Computed values

* CsZnBr₃ in P6₃/mmc: DFT (PBEsol) mean electron effective mass 0.30 m_e
* SnZrF₆ in P2/c: rev-vdW-DF2 mean electron effective mass 1.40 m_e
* Rb₂HfI₅Cl in I4mm: DFT (PBE) (remark: doubtful) mean electron effective mass 1.18 m_e
* Cd₃HgZnTe₅ in P1: DFT (PBEsol) mean electron effective mass 0.04 m_e
* 1T-HfS₂, two-dimensional crystal, layer number N = 1: optB88-vdW mean electron effective mass 0.45 m_e
* SnPbGe₂Se₄ in Pm: rVV10 mean electron effective mass 0.23 m_e
* Cd₆S₅Te in P1: DFT (r2SCAN) mean electron effective mass 0.14 m_e
* Sb₈S₆TeSe₅ in Pm: DFT (r2SCAN) mean electron effective mass 0.28 m_e
* Sb₂OS₂ in C2/m: r²SCAN+D3(BJ) mean electron effective mass 0.39 m_e
* SnPtS4 in C2/m, sheet, 1 layer: DFT (r2SCAN) mean electron effective mass 0.50 m_e
* Sn₂PtS₃Se₃ in Cm: r²SCAN+rVV10 mean electron effective mass 0.68 m_e
* Cs₄NaLi₃Si₂O₈ in P1: DFT (PBEsol) mean electron effective mass 0.43 m_e
* GeO in P4/nmm: r²SCAN+rVV10 mean electron effective mass 0.31 m_e
* MgZnSnO₄ in Imma: PW91 mean electron effective mass 0.21 m_e
* Li3PSe2S2 in Fmm2: PBE+D3(BJ) (remark: doubtful) mean electron effective mass 1.17 m_e
* Zn₆Se₃Te₂S in P1: DFT (PBEsol) mean electron effective mass 0.07 m_e
* SnSSe in P3m1, two-dimensional crystal, layer number N = 1: LAK mean electron effective mass 0.36 m_e
* Sn₂SiGeO₈ in Pmmm: DFT (PBE) mean electron effective mass 0.22 m_e
* B₂CSe, two-dimensional crystal: DFT (PBEsol) mean electron effective mass 0.42 m_e
* tetragonal SrTiO₃: DFT (PBEsol) mean electron effective mass 0.58 m_e; vs expt.: electron mass 1.5 m_e (single crystal, quantum oscillations)
* ZnSnO₃ in R32: DFT (LDA) mean electron effective mass 0.19 m_e
* InGaAlAs3 in P3m1: DFT (PBEsol) mean electron effective mass 0.04 m_e
* Hf₂TiS₆ in C2/m: PBE+D3(BJ) (remark: doubtful) mean electron effective mass 0.62 m_e
* La₂AlGaO₆ in R-3: DFT (PBE) (remark: doubtful) mean electron effective mass 1.74 m_e